[PET-MAD-S 1.6 (machine-learned potential)] Rb2NaInF6 (space group I4/m) (remark: doubtful; without LO-TO splitting): top optical phonon = 511 cm-1
[DFT-PBEsol] eta-AuSn4 (space group Ccce), uniaxial [100] strain of +1.5%: density of states within about 0.2 eV of the Fermi level = 0.454 states/eV per atom, uniaxial stress, positive in tension = 0.789 GPa
[DFT-PBEsol] HfW (space group P2_1/m): phonon-limited resistivity at 300 K = 26.6 μΩ cm
[vdW-DF3-opt2] SrRu2O6 (space group P-31m), +0.75% shear deformation between [1-100] and [0001]: lowest optical phonon at the zone centre (negative if imaginary) = 101.3 cm⁻¹
[DFT (r2SCAN)] Ga2S2Te (space group I41md): lattice constant a = 7.131 Å, density = 4.233 g/cm³
[rev-vdW-DF2] LaSc2N (space group R-3m): volume = 20.3 Å³/atom
[DFT-PBEsol] ordered Ge0.2Si0.8C (space group R3m): mean electron mass = 0.30 m_e
[rVV10] N2S3O2 (space group C2/c), at 8 GPa: volume = 13.2 Å³/atom
[hybrid DFT (HSE06)] ordered Mg0.5Zn0.5Te (space group I-42d), ε_biax = -1% in the (110) plane (remark: without LO-TO splitting): top optical phonon = 262 cm-1
[TM] 1T-HfS2 (space group P-3m1), ε_biax = +1% in the (0001) plane: calculated smallest direct gap = 1.952 eV
[SCAN] vacancy-ordered double perovskite Cs2SnBr6: calculated band gap = 1.72 eV
[PBE0] BaSe3 (space group P4/mbm): calculated band gap = 2.30 eV; vs lab value: BaSe3 (P-421m): band gap = 1.6 eV (powder, optical absorption edge)
[HSE12+SOC] TiPt2Se3Te3 (space group P3m1), at the lattice parameters of HfPt2Se3Te3: calculated band gap = 0.00 eV
[DFT-PBEsol] ordered Hf0.75Zr0.25O2 (space group P-43m): energy of formation = -3.61 eV/atom
[DFT (r2SCAN)] CsLiHfF6 (space group P312): density = 4.307 g/cm³, mean distance to the nearest neighbour = 2.120 Å, lattice constant a = 5.431 Å, lattice constant c = 6.525 Å, mean distance from the Hf site to its 6 nearest neighbours = 2.004 Å
[HISS] Hf4TaW3Si4 (space group I-42m), ε_biax = -0.75% in the (001) plane: density of states within about 0.4 eV of the Fermi level = 0.337 states/eV per atom, energy relative to the unstrained cell = 2.672 meV/atom, mean in-plane stress, positive in tension = -3.467 GPa
[MACE-MPA-0 (machine-learned potential)] AgNi4Sn (space group F-43m): shear modulus (Hill average) = 42.80 GPa, Young's modulus (Hill average) = 116.0 GPa, elastic constant C11 = 178.4 GPa, elastic constant C12 = 111.3 GPa, elastic constant C44 = 50.39 GPa, Poisson's ratio (Hill average) = 0.355
[PET-OMat-S (machine-learned potential)] Sr2FeO2F2 (space group I4/mmm), uniaxial [110] strain of -1.2%: volume = 15.2 Å³/atom
[PET-OMAD-S (machine-learned potential)] ordered InP0.875As0.125 (space group R3m) (remark: without LO-TO splitting): top optical phonon = 328 cm-1
[DFT (r2SCAN)] Ag3Au2Zn (space group P4/mmm), at the lattice parameters of Mg3Au2Zn: mean distance to the nearest neighbour = 2.812 Å, mean distance from the Ag site to its 14 nearest neighbours = 3.019 Å
[DFT (r2SCAN)] CdIn2SnN4 (space group I-42m), at the lattice parameters of CdIn2GeN4: lowest optical phonon at the zone centre (negative if imaginary) = 107.1 cm⁻¹
[DFT-PBEsol] Li3BiTe4 (space group Cmmm): bulk modulus = 40 GPa
[DFT-PBEsol] Pb4SnS4Se (space group R-3m): lattice constant a = 4.179 Å, lattice constant c = 51.18 Å, density = 7.431 g/cm³, mean distance to the nearest neighbour = 2.940 Å
[DFT-PBEsol] Ba3BN3 (space group P4/mmm): lowest optical phonon at the zone centre (negative if imaginary) = -158.5 cm⁻¹